First-principles data

| formula | symmetry | case | theory | remark | result | experimental value |
|---|---|---|---|---|---|---|
| simple cubic Bi | Pm-3m | - | PW91 | - | near-Fermi-level density of states (DOS, window half-width ≈ 0.2 eV) 0.557 states/eV per atom; average vF 16.72 10⁵ m/s | - |
| Fe₃Se₄ | C2/m | no spin | DFT (LDA) | - | near-Fermi-level density of states (DOS, window half-width ≈ 0.4 eV) 0.930 states/eV per atom | - |
| NbInPb₂O₆ | Amm2 | +1% biaxial strain in the (100) plane | DFT-PBE | - | calculated lowest direct bandgap 2.776 eV | - |
| Hf₂Ta₂CN₃ | P-6m2 | on the lattice of Ta2Nb2CN3 | DFT-PBE | - | calculated electronic band gap 0.00 eV | - |
| Mo₄WZrN₆ | P3m1 | +2.4% uniaxial strain along [1-100] | DFT-PBEsol | - | near-Fermi-level density of states (DOS, window half-width ≈ 0.4 eV) 0.422 states/eV per atom; ΔE vs. the undeformed cell 8.132 meV atom⁻¹; uniaxial stress (tension positive) 10.86 GPa | - |
| Hf₂SrBaO₆ | P4/mmm | +3% shear strain between [110] and [001] | DFT-r2SCAN | - | calculated lowest direct bandgap 4.341 eV | - |
| ZnMgO₂ | R-3m | -2.4% uniaxial strain along [1-100], other dimensions held | rev-vdW-DF2 | - | calculated electronic band gap 2.46 eV | ZnMgO2 (alloy, P63mc): band gap = 4.5 eV (film) |
| antiperovskite ZnCo₃C | - | - | DFT-r2SCAN | doubtful | atomic volume 10.7 Å³ per atom | - |
| LiGeTaO₅ | C2/c | +2.4% uniaxial strain along [010] | DFT-PBEsol | - | ΔE vs. the undeformed cell 3.002 meV atom⁻¹; uniaxial stress (tension positive) 3.454 GPa | - |
| Mg2SiO4 | P-3m1 | +2% uniaxial strain along [0001] | DFT-PBEsol | - | calculated lowest direct bandgap 4.539 eV | unstrained Mg2SiO4 (forsterite, Pnma): band gap = 8.7 eV (300 K, normal-incidence specular reflectance) |
| Al₈Co₃Ir₅ | Amm2 | -1% biaxial strain in the (100) plane | SevenNet-0 (machine-learned potential) | - | atomic volume 12.9 Å³ per atom | - |
| SnZrSi₂O₈ | Pm | - | DFT-PBEsol | - | electron band mass 0.71 m₀ | - |
| cubic LaAlO3 | Pm-3m | -1% biaxial strain in the (001) plane | DFT-PBE | - | atomic volume 10.9 Å³ per atom | unstrained LaAlO3 (Pm-3m): volume = 11.08 Å³/atom (diffraction) |
| NiO2 | R-3m | +1.2% biaxial strain in the (0001) plane | PBE+D3(BJ) | - | mh* (harmonic average over directions) 4.073 m₀; ΔE vs. the undeformed cell 3.213 meV atom⁻¹; half-trace of the in-plane stress tensor (compression negative) 4.158 GPa | - |
| V2NbMoO8 | Cmmm | +1.6% uniaxial strain along [001] | PET-OMat-S (machine-learned potential) | doubtful: it relaxed to a cell whose proportions differ from the given one's by over 8% | ΔE vs. the undeformed cell 4.016 meV atom⁻¹; uniaxial stress (tension positive) 5.192 GPa | - |
| NiO | Fm-3m | - | rVV10 | not the ground state | D_calc 6.485 g/cm³; mean distance to the closest neighbouring atom 2.123 Å; lattice parameter along the a axis 4.245 Å; ⟨d⟩ from the Ni site to its 4 NNs 2.123 Å | density = 6.72 g/cm³ (fcc), a = 4.195 Å (fcc, cubic phase above 210 C) |
| cubic perovskite CsCaF3 | Pm-3m | +1% biaxial strain in the (001) plane | DFT-PBE | doubtful | mh* (harmonic average over directions) 3.663 m₀ | - |
| Al2NP | P-4m2 | - | DFT-r2SCAN | - | atomic volume 14.8 Å³ per atom | - |
| Cr3Si-type OsMo₃ | - | -2.4% biaxial strain in the (001) plane | PET-OMat-S (machine-learned potential) | - | atomic volume 15.1 Å³ per atom | unstrained OsMo3 (Pm-3n): volume = 15.33 Å³/atom (diffraction) |
| Mo₄SSe₃Te₄ | Pm | - | rev-vdW-DF2 | doubtful | electron band mass 0.64 m₀ | - |
| willemite-II Si₃N₄ | - | +1% uniaxial strain along [111] | DFT-PBEsol | - | atomic volume 9.7 Å³ per atom | unstrained Si3N4 (P63/m): volume = 10.42 Å³/atom (diffraction) |
| AlBa2NbO6 | P4/mmm | - | HSE06@PBE | - | calculated electronic band gap 2.37 eV | - |
| AlCuTe₂ | Amm2 | - | r2SCAN+D3(BJ)-ATM | - | near-Fermi-level density of states (DOS, window half-width ≈ 0.2 eV) 0.211 states/eV per atom; average vF 9.192 10⁵ m/s | - |
| Pb₄HgPd | I422 | - | PET-OMat-S (machine-learned potential) | - | ΔHf -0.08 eV atom⁻¹ | - |